BaFeTeO<sub>6</sub> (space group P312) | M08-SO | net magnetic moment: 0.2 μB per atom
MgSc2HfO6 (space group R3) | AM05 | formation energy: -3.3 eV per atom
Cu2CoAl3 (space group P4/mmm) | PBEsol | formation energy: -0.3 eV per atom
NbRuCoIr (space group F-43m) | r2SCAN | computed band gap: 0.0 eV
C<sub>26</sub>H<sub>12</sub>F<sub>2</sub>N<sub>2</sub>O<sub>4</sub> (space group P2<sub>1</sub>/c), pressure: 1 GPa | HSE06+D3 | lattice constant a: 15.40 Å | lattice constant b: 8.526 Å | lattice constant c: 6.782 Å | density: 1.707 g/cm³ | mean distance to the nearest neighbour: 1.194 Å | shortest distance from H to its first shell of neighbours: 1.080 Å [expt.: C26H12F2N2O4 (P21/c): a = 16.538, b = 8.393, c = 7.205 Å (single crystal, 295 K, single-crystal X-ray diffraction, on the paper's own axes)]
Cu2HgSiO4 (space group Pmn21) | r2SCAN | longest distance from Cu to its first shell of neighbours: 2.195 Å
Pd<sub>4</sub>Ag (space group R-3m), -1% [11-20] uniaxial strain | r2SCAN | energy relative to the unstrained cell: 0.678 meV/atom | uniaxial stress, positive in tension: -1.512 GPa
LiLa<sub>2</sub>FeO<sub>6</sub> (space group R-3), ε<sub>biax</sub> = -3% in the (11-20) plane, all other strains zero | HSE06 (remark: not the ground state; doubtful) | mean electron effective mass: 1.41 electron masses
AmBr2 (space group P21/c) | HSE06 | net magnetic moment: 2.3 μB per atom
Nb2V3N5 (space group P-6m2) | PBEsol | lattice constant a: 2.813 Å | lattice constant c: 13.59 Å | density: 7.287 g/cm³ | mean distance to the nearest neighbour: 2.095 Å
RuWMoO8 (space group Cm), +1.5% biaxial strain in the (100) plane, other dimensions held | LDA | density of states within about 0.4 eV of the Fermi level: 0.246 states/eV per atom
Bi<sub>12</sub>HfO<sub>20</sub> (space group I23), (001) in-plane biaxial strain of +3.6% | PBEsol | volume: 17 Å³ per atom
Cu<sub>8</sub>Sn<sub>3</sub> (space group C2/m) | SevenNet-0 (machine-learned potential) | volume: 15 Å³ per atom
Bi2O2Te (space group I4/mmm) | LDA | density of states within about 0.2 eV of the Fermi level: 0.065 states/eV per atom
Na3Sc3Ga2N6 (space group P-6) | r2SCAN | density: 3.800 g/cm³ | mean distance to the nearest neighbour: 2.017 Å | lattice constant a: 6.903 Å | lattice constant c: 4.525 Å | mean distance from the Sc site to its 4 nearest neighbours: 2.246 Å
Eu<sub>2</sub>STe (space group P4/mmm) | r2SCAN | volume: 30 Å³ per atom
Nb<sub>5</sub>MoC<sub>3</sub>N<sub>3</sub> (space group P3m1) | PET-OMat-S (machine-learned potential) | lowest optical phonon at the zone centre (negative if imaginary): 78.83 cm⁻¹
VNi<sub>3</sub>Se<sub>4</sub> (space group P-43m) | HSE06 | computed band gap: 0.0 eV
C<sub>6</sub>H<sub>4</sub>F<sub>4</sub>Br<sub>2</sub>P<sub>2</sub> (space group P-1) | rVV10 | lowest optical phonon at the zone centre (negative if imaginary): 27.99 cm⁻¹
PuF<sub>3</sub> (space group P6<sub>3</sub>/mmc), +1.6% [11-20] uniaxial strain | r2SCAN | net magnetic moment: 1.2 μB per atom
ErZrCo2 (space group Fm-3m), +3% biaxial strain in the (110) plane, other dimensions held | PBEsol (remark: doubtful) | net magnetic moment: 1.0 μB per atom
TlVN2 (space group Fd-3m) | PBEsol | Poisson's ratio (Hill average): 0.408 | longitudinal speed of sound in a polycrystal: 4.647 km/s | transverse speed of sound in a polycrystal: 1.834 km/s | elastic Debye temperature: 239.8 K
AgCu (space group P4/mmm), -2% [100] uniaxial strain | MN12-SX (remark: doubtful) | mean Fermi velocity: 14.65 10⁵ m/s
LiZrIrSi (space group F-43m) | r2SCANh | computed smallest direct gap: 2.868 eV